Computed values

1. β-antimony dioxide [C2/c, monoclinic]: r²SCAN volume 12.8 Å³ per atom; vs expt.: volume = 12.66 Å³/atom (diffraction)